{"compound": "Cd2SSe", "space_group": "I212121", "system": "-1% biaxial strain in the (001) plane", "method": "r²SCAN", "hole effective mass (harmonic mean over directions) [m_e]": 0.302, "E_strain [meV per atom]": 0.898, "mean in-plane normal stress in the tension-positive convention [GPa]": -0.452}
{"compound": "TiMg₂GeO₆", "space_group": "R3, no. 146", "system": "biaxially strained by +3.6% in the (0001) plane", "method": "RPBE", "hole effective mass (harmonic mean over directions) [m_e]": 1.151, "E_strain [meV per atom]": 30.05, "mean in-plane normal stress in the tension-positive convention [GPa]": 11.93}
{"compound": "MgGeO₂", "space_group": "Pm, no. 6", "method": "LDA", "remark": "doubtful", "hole effective mass (harmonic mean over directions) [m_e]": 3.292}
{"compound": "SnTi₂ZrO₈", "space_group": "Imm2, no. 44", "method": "WC", "hole effective mass (harmonic mean over directions) [m_e]": 1.922}
{"compound": "fluorite-type SrCl2", "space_group": "Fm-3m", "method": "PBEsol", "hole effective mass (harmonic mean over directions) [m_e]": 1.006}
{"compound": "InYAg₂S₄", "space_group": "I-4, no. 82", "method": "LDA", "remark": "doubtful", "hole effective mass (harmonic mean over directions) [m_e]": 1.594}
{"compound": "MgCdZnS3", "space_group": "P3m1", "method": "LDA", "hole effective mass (harmonic mean over directions) [m_e]": 0.433}
{"compound": "SrFe2HfO6", "space_group": "R3", "method": "optB88-vdW", "remark": "doubtful", "hole effective mass (harmonic mean over directions) [m_e]": 2.880}
{"compound": "SeF₄ (selenium tetrafluoride)", "space_group": "P2₁2₁2₁, no. 19", "method": "PBE+D3(BJ)", "hole effective mass (harmonic mean over directions) [m_e]": 1.442}
{"compound": "GaAl2Sb3", "space_group": "P3m1", "method": "PBE", "hole effective mass (harmonic mean over directions) [m_e]": 0.084}
{"compound": "Na₃PS₂Se₂", "space_group": "Fmm2, no. 42", "method": "PBE", "hole effective mass (harmonic mean over directions) [m_e]": 0.818, "Hill shear modulus [GPa]": 10.65, "modulus of elasticity (Hill average) [GPa]": 27.30}
{"compound": "Al₂CuAgS₄", "space_group": "I-4, no. 82", "method": "PBEsol", "hole effective mass (harmonic mean over directions) [m_e]": 0.735, "Hill shear modulus [GPa]": 28.01, "modulus of elasticity (Hill average) [GPa]": 75.52, "elastic tensor component C11 [GPa]": 106.3, "elastic tensor component C12 [GPa]": 69.89}
{"compound": "TlF (thallium fluoride)", "system": "2D sheet", "method": "LDA", "remark": "doubtful", "hole effective mass (harmonic mean over directions) [m_e]": 1.374}
{"compound": "titanium dioxide(B)", "system": "biaxially strained by +1.5% in the (100) plane", "experiment": "unstrained TiO2 (anatase, I41/amd): hole mass 0.8 m_e (298 K)", "method": "PBEsol", "remark": "doubtful", "hole effective mass (harmonic mean over directions) [m_e]": 3.129}
{"compound": "TiSi₃O₈", "space_group": "R-3m, no. 166", "system": "biaxially strained by -2.25% in the (11-20) plane", "method": "LDA", "hole effective mass (harmonic mean over directions) [m_e]": 1.454}
{"compound": "cristobalite-like boron phosphate", "system": "+1% axial strain along [100] at fixed cross-section", "method": "PBE+D3(BJ)", "remark": "doubtful", "hole effective mass (harmonic mean over directions) [m_e]": 3.917}
{"compound": "ordered PbS₀.₂₅Se₀.₂₅Te₀.₅", "space_group": "C2, no. 5", "method": "PBE", "hole effective mass (harmonic mean over directions) [m_e]": 0.160, "energy difference ΔE with respect to the Pmm2 ordered configuration [meV per atom]": 5.338}
{"compound": "ZrHf₂GeO₈", "space_group": "P2/m, no. 10", "system": "biaxially strained by -1% in the (001) plane", "method": "PBEsol", "hole effective mass (harmonic mean over directions) [m_e]": 1.935, "E_strain [meV per atom]": 2.341, "mean in-plane normal stress in the tension-positive convention [GPa]": -2.991}
{"compound": "Al₂TlKCl₈", "space_group": "Cmmm, no. 65", "method": "PBEsol", "remark": "doubtful", "hole effective mass (harmonic mean over directions) [m_e]": 1.168}
{"compound": "In₅YN₆", "space_group": "P-3m1, no. 164", "method": "LDA", "remark": "doubtful", "hole effective mass (harmonic mean over directions) [m_e]": 0.441}
{"compound": "Hf₃LaPbLiO₉", "space_group": "P3m1, no. 156", "method": "PBE", "hole effective mass (harmonic mean over directions) [m_e]": 1.642}
{"compound": "Hf₂SnZrSi₄O₁₆", "space_group": "Immm, no. 71", "system": "biaxially strained by -2.4% in the (001) plane", "method": "PBE", "hole effective mass (harmonic mean over directions) [m_e]": 1.619, "E_strain [meV per atom]": 16.22, "mean in-plane normal stress in the tension-positive convention [GPa]": -10.78}
{"compound": "Rb2MnTe2", "space_group": "Ibam", "system": "+1.5% shear strain between [001] and [100]", "method": "PBEsol", "hole effective mass (harmonic mean over directions) [m_e]": 0.660, "highest spin magnetic moment among all atomic sites [μB]": 4.068, "E_strain [meV per atom]": 0.224, "shearing stress [GPa]": 0.130}
{"compound": "GeSc₄Te₇", "space_group": "P-3m1, no. 164", "method": "rev-vdW-DF2", "hole effective mass (harmonic mean over directions) [m_e]": 0.384}
{"compound": "Al₃YN₄", "space_group": "Pm-3m, no. 221", "system": "at the lattice parameters of ScAl₃N₄", "method": "WC", "hole effective mass (harmonic mean over directions) [m_e]": 0.411}
{"compound": "lithium niobate-type magnesium titanate", "method": "PBE", "remark": "doubtful", "hole effective mass (harmonic mean over directions) [m_e]": 1.905}
{"compound": "WZ indium phosphide", "system": "biaxially strained by -1% in the (11-20) plane", "experiment": "InP (P63mc): hole mass 0.81 m_e (nanostructure, along c, magneto-photoluminescence up to 29 T)", "method": "PBEsol", "hole effective mass (harmonic mean over directions) [m_e]": 0.152, "E_strain [meV per atom]": 2.163, "mean in-plane normal stress in the tension-positive convention [GPa]": -1.267}
{"compound": "ordered InTe₀.₂₅Se₀.₂₅S₀.₅", "system": "2D sheet", "method": "PBEsol", "hole effective mass (harmonic mean over directions) [m_e]": 0.254}
{"compound": "Zr₃SiO₈", "space_group": "Amm2, no. 38", "system": "at the lattice parameters of Zr₃TiO₈", "method": "PBEsol", "hole effective mass (harmonic mean over directions) [m_e]": 2.652}
{"compound": "CSiO₄", "space_group": "F-43m, no. 216", "method": "PBE+rVV10L", "remark": "doubtful", "hole effective mass (harmonic mean over directions) [m_e]": 1.443}
{"compound": "ZnHfO₃", "space_group": "R32, no. 155", "method": "PBEsol", "hole effective mass (harmonic mean over directions) [m_e]": 1.657}
{"compound": "NbBiPb₂O₆", "space_group": "Pmm2, no. 25", "method": "r2SCAN+rVV10", "remark": "doubtful", "hole effective mass (harmonic mean over directions) [m_e]": 1.405}